DFT results

Within r²SCAN, P2Ru3Ta [No. 26] is found to have a plasma frequency ωp of 1.94 eV, a Fermi-surface rms average of vF of 1.97 ×10⁵ m/s, a resistivity–mean free path product (ρλ) of 27.6 ×10⁻¹⁶ Ω m², a plasma frequency along the direction where it is lowest of 1.18 eV, a maximum Drude plasma frequency of 2.46 eV and a ρλ along the most favorable axis of 18.6 ×10⁻¹⁶ Ω m².
Hf2MnNa2Te6 [No. 12] was studied in r2SCAN+rVV10, where its mh* along a equals 0.38 mₑ, its hole effective mass along b equals 0.46 mₑ and its hole effective mass perpendicular to the ab plane equals 6.6 mₑ.
Within r²SCAN, Ca2MgSn4Zn3 [No. 115] is found to have a V/N of 24.1 Å^3/atom.
Within HSE, Rb2Pd3PtO6 [R-3m] is found to have a theoretical minimum direct band gap of 2.96 eV, a theoretical band gap with SOC of 2.63 eV and a theoretical lowest direct bandgap including spin-orbit interaction of 2.96 eV.
Within r2SCAN+rVV10 shifted to the HSE06 gap, RaPb5S6 [C2/m] is found to have a n (λ = 589 nm, E at 50° to a) of 3.90, a b-axis refractive index at 589 nm of 3.96 and a n(589 nm) at 30° from c of 4.09.
BiSb5Sn4 [No. 139] was studied in r2SCAN+rVV10, where its C11 equals 97.8 GPa, its C12 equals 59.3 GPa, its C13 equals 19.8 GPa, its C33 equals 147 GPa, its C44 equals 19.3 GPa and its C66 equals 59.9 GPa.
Al2W [No. 63] was studied in r²SCAN, where its density of states at the Fermi energy including spin-orbit interaction equals 0.26 per eV per atom and its cohesive energy with SOC equals 5.04 eV per atom.
Within r²SCAN, Br2ClLi6N [No. 87] is found to have an E(VB) − E(VB−1) of 0.00 eV.
Within r2SCAN+rVV10, C13H14OS [No. 2] is found to have a mean Bader charge on carbon atoms of 0.04 e, a mean Bader charge on hydrogen atoms of 0.04 e, a mean Bader charge on oxygen atoms of -1.16 e and a mean Bader charge on sulfur atoms of 0.11 e.
Within r²SCAN, Nb3GeC [Cmcm] is found to have an electron occupation of the 2p subshell per carbon atom of 3.2 and an occupied C 2p band center relative to the Fermi level of -4.45 eV.
Within r2SCAN+rVV10, C17H10AgF5N4O2 [No. 2] is found to have a mean Bader atomic volume of silver of 20.9 Å3, a mean Bader atomic volume of carbon of 9.0 Å3, a mean Bader atomic volume of oxygen of 16.8 Å3, a mean Bader atomic volume of nitrogen of 12.7 Å3, a mean Bader atomic volume of hydrogen of 5.7 Å3 and a mean Bader atomic volume of fluorine of 15.2 Å3.
Within r²SCAN, AuSb2Se [No. 12] is found to have a plasma frequency ωp of 8.22 eV, a Fermi-surface rms average of vF of 11.2 ×10⁵ m/s, a resistivity–mean free path product (ρλ) of 8.69 ×10⁻¹⁶ Ω m², a plasma frequency along the direction where it is lowest of 8.18 eV, a maximum Drude plasma frequency of 8.26 eV and a ρλ along the most favorable axis of 8.57 ×10⁻¹⁶ Ω m².
AuLa2Rh4Sb3 [No. 115] was studied in r²SCAN, where its σ_abs/V for a small spherical nanoparticle in water at λ = 400–700 nm equals 18 μm²/μm³ and its σ_abs/V for a small spherical nanoparticle in water at λ = 700–1350 nm equals 6.2 μm²/μm³.
Ag2GaIn [No. 166] was studied in r²SCAN, where its electron occupation of the 4d subshell per silver atom equals 9.8, its occupied Ag 4d band center relative to the Fermi level equals -5.15 eV, its electron occupation of the 5s subshell per indium atom equals 1.2, its occupied In 5s band center relative to the Fermi level equals -5.48 eV, its electron occupation of the 5p subshell per indium atom equals 2.2 and its occupied In 5p band center relative to the Fermi level equals -3.83 eV.
GaMgPt4Sc2 [No. 166] was studied in r²SCAN, where its interband part of Im ε(ω) at a photon energy of 3 eV equals 6.6 and its interband part of Im ε(ω) at a photon energy of 5 eV equals 10.
Within r²SCAN, Al3Hf3MnSi2 [No. 189] is found to have a bulk modulus B0 of 136 GPa.
Within r²SCAN, Ni3RuY4 [No. 123] is found to have a mean Bader charge on yttrium atoms of 1.50 e, a mean Bader charge on nickel atoms of -1.43 e and a mean Bader charge on ruthenium atoms of -1.70 e.
Within r2SCAN+rVV10, Cl6PuRbSn [No. 149] is found to have a net spin moment of 0.56 μB per atom.
CaCu3MnO12Ru3 [No. 148] was studied in r2SCAN+U, where its Cu–O nearest-neighbor distance equals 1.94 Å, its Ru–O nearest-neighbor distance equals 1.95 Å, its Mn–O nearest-neighbor distance equals 2.02 Å and its Ca–O nearest-neighbor distance equals 2.60 Å.
Within r2SCAN + spin-orbit coupling, Li8PtO6 [R-3] is found to have a valence-band spin splitting Δv of 0.00 meV, an α (VB spin splitting) of 0.00 eV Å, a conduction-electron spin splitting of 0.00 meV and a conduction band spin splitting parameter αc of 0.00 eV Å.
F3KOV [No. 12] was studied in r2SCAN+U, where its mean local plus induced spin moment per V atom equals 1 μ_B.
Within r²SCAN, barium tellurate [No. 88] is found to have a C16 of -12.7 GPa.
Within r²SCAN, NbRh6Sc [No. 225] is found to have a C11 of 361 GPa, a C12 of 179 GPa and a C44 of 167 GPa.
Within r2SCAN+rVV10, C8H4F4N2O [P-1] is found to have a mean Bader atomic volume of carbon of 7.6 Å3, a mean Bader atomic volume of hydrogen of 5.5 Å3, a mean Bader atomic volume of oxygen of 17.7 Å3, a mean Bader atomic volume of nitrogen of 11.9 Å3 and a mean Bader atomic volume of fluorine of 15.6 Å3.
Within r²SCAN, AgCaSb [No. 189] is found to have a V/N of 24.8 Å^3/atom. Experimentally, AgCaSb (Pnma) has a volume of 24.75 Å³/atom (diffraction).
Within r²SCAN, Cu3ZnZr8 [No. 123] is found to have a perceptual lightness L* of 80, a color coordinate a* of -1, a yellowness (b*) of -3 and a C* of 3.
Within r²SCAN, Ba2In2Sn [No. 12] is found to have a modulus of rigidity (G) of 19.4 GPa, a Young's modulus of 47.7 GPa, a lateral contraction ratio ν of 0.23, a density ρ of 5.46 g cm⁻³, a bulk modulus B of 28.9 GPa and a universal anisotropy of 0.52.
AlGe2Ni9 [No. 123] was studied in r²SCAN, where its mean Bader charge on nickel atoms equals -0.28 e, its mean Bader charge on aluminum atoms equals 2.05 e and its mean Bader charge on germanium atoms equals 0.22 e.
vanadium disulfide [No. 166] was studied in r2SCAN+rVV10, where its R(450 nm) equals 30 %, its R(550 nm) equals 45 %, its R(633 nm) equals 43 % and its R(650 nm) equals 42 %.
Within HSE, europium thioaluminate [No. 66] is found to have a theoretical band gap of 3.21 eV.
Br8K2Mn3 [No. 12] was studied in r2SCAN+U+rVV10, where its distance to the convex hull equals 33 meV per atom and its density ρ equals 3.61 g cm⁻³.
C2GeV3 [No. 194] was studied in r²SCAN, where its V/N equals 10.8 Å^3/atom.